Calculated properties

SrVF₆ (R3̄m) by SevenNet-l3i5+D3(BJ) (machine-learned potential) -> mean atomic volume 13 Å³/atom
dinickel boride (Ni₂B) (I4/mcm) by MS1 -> mean atomic volume 8 Å³/atom [expt.: volume = 8.82 Å³/atom (diffraction)]
Na₄H₂O₂BrCl (Pm), -3% uniaxial strain along [010] by PET-OMat-S (machine-learned potential) -> mean atomic volume 16 Å³/atom
Rb₂PdH₆ (Fm3̄m), -0.8% uniaxial strain along [110] by PET-OMat-S+D3(BJ) (machine-learned potential) -> mean atomic volume 16 Å³/atom
ordered In₀.₄Al₀.₆As (I4̄m2), at 1 GPa by DFT-r2SCAN -> mean atomic volume 25 Å³/atom
Mg₃MoP₄ (Pmn2₁) by PET-OMAD-S (machine-learned potential) -> mean atomic volume 23 Å³/atom
Au₃AsS₄ (Pmn2₁) by DFT-PBEsol -> mean atomic volume 24 Å³/atom
PdBi2 (Pa-3) by SevenNet-l3i5 (machine-learned potential) -> mean atomic volume 26 Å³/atom [expt.: PdBi2 (I4/mmm): volume = 24.46 Å³/atom (diffraction)]
RbScGeCl6 (P312), -0.75% biaxial strain in the (10-10) plane by DFT-HSE06 -> mean atomic volume 32 Å³/atom
Na3LiO2 (P-4m2) by DFT-r2SCAN -> mean atomic volume 12 Å³/atom
La4InAgS8 (F-43m) by DFT-PBEsol -> mean atomic volume 28 Å³/atom
MgCdTe2 (P-4m2), at 0.5 GPa by DFT-PBEsol -> mean atomic volume 33 Å³/atom